At the LDA level, Y5Sb3 (P63/mcm) (uniaxial strain ε = +2% along [1-100]) shows a density of electronic states g(E) within roughly 0.4 eV on either side of the Fermi level of 0.775 states/eV per atom.

At the PBE level, 2H-copper gallium oxide shows a bulk elastic modulus of 149 GPa. Measurements on CuGaO2 (delafossite, R-3m) find a bulk modulus of 202 GPa (powder).